{"formula": "Sn₃PbSeS₃", "sg": "P4/mmm, No. 123", "xc": "DFT-r2SCAN", "volume [Å³ per atom]": 26}
{"formula": "Sc3In2N5", "sg": "R-3m", "xc": "SevenNet-0 (machine-learned potential)", "volume [Å³ per atom]": 12}
{"formula": "1T-platinum diselenide", "xc": "PBE+D3(BJ)", "volume [Å³ per atom]": 20, "observed": "volume 20.18 Å³/atom (diffraction)"}
{"formula": "wurtzite gallium phosphide", "xc": "DFT-PBE", "volume [Å³ per atom]": 21, "observed": "GaP (F-43m): volume 20.24 Å³/atom (diffraction)"}
{"formula": "Ag₃Ir", "sg": "Pm3̄m, No. 221", "xc": "DFT-PBEsol", "volume [Å³ per atom]": 16}
{"formula": "Zr3TiTe8", "sg": "P2/m", "xc": "optB88-vdW", "volume [Å³ per atom]": 30}
{"formula": "PbHgSeTe", "sg": "P6₃mc, No. 186", "xc": "PET-OMAD-S+D3(BJ) (machine-learned potential)", "volume [Å³ per atom]": 32}
{"formula": "Pd₄Se₄Te₃S", "sg": "P1, No. 1", "xc": "DFT-PBE", "volume [Å³ per atom]": 22}
{"formula": "Ga₄Te₂SeS", "sg": "Cm, No. 8", "xc": "PBE+D3(BJ)", "volume [Å³ per atom]": 27}
{"formula": "cubic strontium zirconate", "sg": "Pm3̄m, No. 221", "xc": "DFT-PBE", "volume [Å³ per atom]": 15, "observed": "SrZrO3 (Pnma): volume 13.79 Å³/atom (diffraction)"}
{"formula": "Li16Ta2P8O", "sg": "R-3", "xc": "MACE-MPA-0 (machine-learned potential)", "volume [Å³ per atom]": 16}
{"formula": "cubic double perovskite strontium chromium rhenium oxide", "xc": "DFT-PBE", "remark": "doubtful", "volume [Å³ per atom]": 12}